Na2YInI6 (R3) by HSE03 -> computed widest gap near the Fermi level 3.213 eV, computed gap between filled and empty levels 3.213 eV
laurite (RuS₂) by HSE06 -> computed widest gap near the Fermi level 1.810 eV, computed gap between filled and empty levels 1.810 eV; vs lab value: band gap 1.3 eV (single crystal, optical)
SiO₂ (P1), Sb at the Si position (site 1 of 4), 1 in 16 by DD-r2SCANH (remark: doubtful) -> computed widest gap near the Fermi level 5.579 eV; vs lab value: undoped SiO2 (phase not stated): band gap 9.0 eV (300 K)
Y₆NiI₁₀ (P1̄) by PBEsol0 -> computed widest gap near the Fermi level 1.490 eV, computed gap between filled and empty levels 1.490 eV
CdHgZn₂Te₄ (R3m), Ag at the Zn position (site 2 of 2), 1 in 8 by r2SCAN -> computed widest gap near the Fermi level 0.660 eV, computed gap between filled and empty levels 0.000 eV
Ba₂ZnSe₃ (Pnma), neutral Se interstitial, 48-atom cell by mBEEF -> computed widest gap near the Fermi level 1.740 eV, computed gap between filled and empty levels 1.740 eV
In₃Al₃P₅Sb (Cm), neutral Sb on the In site (site 1 of 3), 36-atom cell by TPSS -> computed widest gap near the Fermi level 0.717 eV, computed gap between filled and empty levels 0.717 eV
Sc₃AlO₆ (Cmc2₁), N at the O position (site 2 of 4), 1 in 24 by DD-r2SCANH (remark: doubtful) -> computed widest gap near the Fermi level 3.941 eV
Cu₂HgSiS₄ (Pmn2₁), Te at the Si position, 1 in 4 by r2SCAN+rVV10 -> computed widest gap near the Fermi level 0.843 eV, computed gap between filled and empty levels 0.843 eV
rocksalt ScN, Y at the Sc position, 1 in 27 by r2SCAN -> computed widest gap near the Fermi level 0.340 eV, computed gap between filled and empty levels 0.340 eV; vs lab value: undoped ScN (Fm-3m): band gap 0.9 eV
rocksalt SrO (Fm3̄m) by DD-r2SCANH -> computed widest gap near the Fermi level 5.866 eV, computed gap between filled and empty levels 5.866 eV; vs lab value: band gap 6.1 eV (rocksalt, powder, O K-edge XES and XAS)
Ga7P3As4 (R3m), neutral As-on-Ga antisite (site 1 of 7), 42-atom cell by r2SCAN -> computed widest gap near the Fermi level 0.403 eV, computed gap between filled and empty levels 0.403 eV
RbKAgP (Amm2), Na at the Rb position, 1 in 8 by r2SCAN+SOC -> computed widest gap near the Fermi level 1.401 eV, computed gap between filled and empty levels 1.401 eV
PbI₂, Sn at the Pb position in a sheet, 1 in 12 by HISS -> computed widest gap near the Fermi level 3.031 eV, computed gap between filled and empty levels 3.031 eV
monoclinic wolframite ScNbO₄ by r2SCAN -> computed widest gap near the Fermi level 3.994 eV, computed gap between filled and empty levels 3.994 eV; vs lab value: band gap 4.8 eV (monoclinic wolframite-type, powder, UV-vis diffuse reflectance)
MgTiF₆ (Fm3̄m) by r2SCAN0 -> computed widest gap near the Fermi level 8.039 eV, computed gap between filled and empty levels 8.039 eV
Mg₂SnSiP₄ (I4̄), Bi at the Sn position, 1 in 8 by HSE06 -> computed widest gap near the Fermi level 0.907 eV, computed gap between filled and empty levels 0.419 eV, net spin moment of the cell 1 μB, largest spin moment on one atom 0.115 μB
Sr₂CrNbO₆ (C2/m), neutral Sr vacancy defect, 30-atom cell by HSE06 (remark: not the ground state) -> computed widest gap near the Fermi level 1.190 eV, computed gap between filled and empty levels 0.000 eV, net spin moment of the cell 7 μB, largest spin moment on one atom 2.222 μB; vs lab value: undoped Sr2CrNbO6 (Fm-3m): band gap 2.36 eV (diffuse reflectance)
CaB₂GeO₆ (R3̄), Cr at the Ge position, 1 in 4 by GW (G₀W₀@r2SCAN) -> computed widest gap near the Fermi level 2.453 eV, computed gap between filled and empty levels 2.453 eV
KTcCl₃ (Cc), neutral Cl interstitial, 40-atom cell by HSE06 (remark: doubtful) -> computed widest gap near the Fermi level 1.256 eV
Ca₂Ta₂O₇ (C2/m) by M08-HX -> computed widest gap near the Fermi level 8.449 eV, computed gap between filled and empty levels 8.449 eV
high-pressure clinoenstatite (MgSiO3) (C2/c), Cr substituting for Si, 1 in 8 by HSE12 -> computed widest gap near the Fermi level 4.789 eV, computed gap between filled and empty levels 4.789 eV, net spin moment of the cell 2 μB, largest spin moment on one atom 1.612 μB; vs lab value: undoped MgSiO3 (enstatite, Pbca): band gap 8.8 eV (300 K, normal-incidence specular reflectance)
BaSrSe₂O₆ (R3̄), neutral Se interstitial, 30-atom cell by DSH -> computed widest gap near the Fermi level 6.070 eV, computed gap between filled and empty levels 6.070 eV
Rb₂RhCo₂S₄ (Fmmm), Fe at the Co position, 1 in 8 by r2SCAN+rVV10 -> computed widest gap near the Fermi level 0.491 eV, computed gap between filled and empty levels 0.491 eV